First-principles data

Formula; Space group; System; Functional; Remark; Result; measured
monoclinic Y7Ge (yttrium germanide); P2_1/c, monoclinic; -; r2SCAN; -; volume per atom 32 Å3/atom; -
Co4Be3Ga2; P4/mmm; -; r2SCAN; the magnetic order is undecided; net magnetic moment μ 0.0 μB/atom; -
monoclinic VWCu2 intermetallic; P2_1/m, monoclinic; NSP calculation; r2SCAN; -; volume per atom 13 Å3/atom; -
orthorhombic Pa2CrSi2 (protactinium chromium silicide); Cmcm, orthorhombic; -; r2SCAN; -; "maximum magnetic moment on an individual atom 2.94 Bohr magnetons; magnetic polarization J 0.00 T; abs(P(EF)) 0.00 %; magnetic energy difference ΔE = E_other − EFM (lowest-energy other order) -187 meV per magnetic atom"; -
monoclinic Cu2TaAl intermetallic; P2_1, monoclinic; -; r2SCAN; -; "ρ 10.15 g cm⁻³; energy above the convex hull of competing phases 44 meV atom⁻¹; atomization energy per atom 5.04 eV/atom; Fermi-level density of states 0.45 per eV per atom"; -
orthorhombic SrNiAg intermetallic; Pnma, orthorhombic; -; r2SCAN; -; "ρ 6.43 g cm⁻³; energy above the convex hull of competing phases 237 meV atom⁻¹; atomization energy per atom 3.06 eV/atom; Fermi-level density of states 0.52 per eV per atom"; -
cubic Cu2ZnO4 (copper zinc oxide); Fd-3m, cubic; reaction: release_O2; the RPA on a reaction (on r2SCAN's orbitals, with some energies from r2SCAN+U); from its rivals; energy cost of O2 loss within the random-phase approximation (RPA) -0.31 eV per molecule; -
tetragonal MnFe2PtB2 (manganese iron platinum boride); I4_1md, tetragonal; -; r2SCAN; -; enthalpy of formation -0.3 eV/atom; -
rhombohedral Si4O7; R-3, rhombohedral; -; r2SCAN+U; -; enthalpy of formation -2.9 eV/atom; -
monoclinic Cu2Cd3O5 (copper cadmium oxide); C2/c, monoclinic; -; r2SCAN+U; -; "modulus of elasticity in shear 49 GPa; modulus of elasticity 133 GPa"; -
monoclinic ScVO4 (scandium vanadium oxide); P2/c, monoclinic; -; r2SCAN; -; calculated minimum direct band gap 2.37 eV; ScVO4 (I41/amd): optical gap = 3.49 eV (77 K, lowest band of the luminescence excitation spectrum)
monoclinic Ba2CuZrN3 (barium copper zirconium nitride); C2/m, monoclinic; -; r2SCAN; -; volume per atom 21 Å3/atom; -